| Formula | Space group | Case | Functional | Result | experimental value |
|---|---|---|---|---|---|
| Hf3MoRu2 | P4/mmm | - | r2SCAN | lattice parameter a 3.239 Å; cell parameter along the c axis 9.882 Å; calculated density 13.36 g/cm³; ⟨d_NN⟩ 2.812 Å | - |
| VNi | P21/m | under uniaxial strain of -1.6% in the [010] direction | r2SCAN | lattice parameter a 2.485 Å; cell parameter along the b axis 4.081 Å; cell parameter along the c axis 4.565 Å; calculated density 7.878 g/cm³; ⟨d_NN⟩ 2.420 Å; min. V–1NN distance 2.420 Å | - |
| Ba4Se3Te | Pmmm | - | HSE06 | lattice parameter a 4.757 Å; cell parameter along the b axis 6.758 Å; cell parameter along the c axis 9.542 Å; calculated density 4.947 g/cm³; ⟨d_NN⟩ 3.332 Å; average distance d_avg from Se to the 6 nearest atoms 3.354 Å | - |
| KHfTe2 | R3m | - | r2SCAN | lattice parameter a 4.135 Å; cell parameter along the c axis 25.26 Å; calculated density 6.298 g/cm³; ⟨d_NN⟩ 3.054 Å; average distance d_avg from Hf to the 6 nearest atoms 2.926 Å | - |
| GaBNAs | P-6m2 | under biaxial strain of +1% in the (0001) plane | r2SCAN+D3(BJ) | lattice parameter a 3.308 Å; cell parameter along the c axis 6.906 Å; calculated density 4.299 g/cm³; ⟨d_NN⟩ 1.910 Å; min. B–1NN distance 1.910 Å; distance from boron to the furthest atom in its first coordination sphere 1.910 Å | - |
| Sc3HfZn4 | P4/mmm | - | r2SCAN | lattice parameter a 3.306 Å; cell parameter along the c axis 13.35 Å; calculated density 6.545 g/cm³; ⟨d_NN⟩ 2.865 Å | - |
| InGa7P8 | R3m | - | r2SCAN | lattice parameter a 3.892 Å; cell parameter along the c axis 76.49 Å; calculated density 4.222 g/cm³; ⟨d_NN⟩ 2.367 Å | - |
| B2 VRu | Pm-3m | - | r2SCAN | lattice parameter a 2.986 Å; calculated density 9.481 g/cm³; ⟨d_NN⟩ 2.586 Å | a = 2.99 Å (diffraction) |
| Sc2InAlN4 | Pm | - | r2SCAN | lattice parameter a 5.244 Å; cell parameter along the b axis 3.435 Å; cell parameter along the c axis 6.016 Å; calculated density 4.409 g/cm³; ⟨d_NN⟩ 2.002 Å; interaxial angle β in the conventional cell 90.15 ° | - |
| Ba3Hf3Sb2P4 | P-1 | - | r2SCAN | lattice parameter a 7.085 Å; cell parameter along the b axis 7.138 Å; cell parameter along the c axis 7.758 Å; calculated density 6.720 g/cm³; ⟨d_NN⟩ 2.812 Å | - |
| HgZn4STe4 | R3m | - | r2SCAN | lattice parameter a 4.287 Å; cell parameter along the c axis 52.76 Å; calculated density 5.960 g/cm³; ⟨d_NN⟩ 2.577 Å | - |
| MgCdZnSe3 | Imm2 | - | r2SCAN | lattice parameter a 4.167 Å; cell parameter along the b axis 4.173 Å; cell parameter along the c axis 17.85 Å; calculated density 4.697 g/cm³; ⟨d_NN⟩ 2.534 Å; average distance d_avg from Se to the 4 nearest atoms 2.563 Å | - |